Computed values

Compound	Space group	System	Theory	Volume per atom [Å³ per atom]	experiment
YWN3	Pnma	no spin	r2SCAN	14.8	-
ErFeZn<sub>2</sub>	P4/nmm	-	r2SCAN	17.7	-
YMo<sub>2</sub>N<sub>5</sub>	Cmce	-	r2SCAN	10.8	-
CuHgS<sub>4</sub>	P-4	-	r2SCAN+rVV10	20.5	-
GaSi<sub>5</sub>	P-3m1	-	r2SCAN	20.1	-
CuRuO<sub>4</sub>	P2/c	-	r2SCAN+rVV10	9.9	-
manganese monoxide (MnO)	Pa-3	-	r2SCAN+U	12.0	MnO (Fm-3m): volume = 10.98 Å³/atom (diffraction)
Cr<sub>8</sub>GaGe<sub>3</sub>C<sub>4</sub>	P-6m2	-	r2SCAN	11.7	-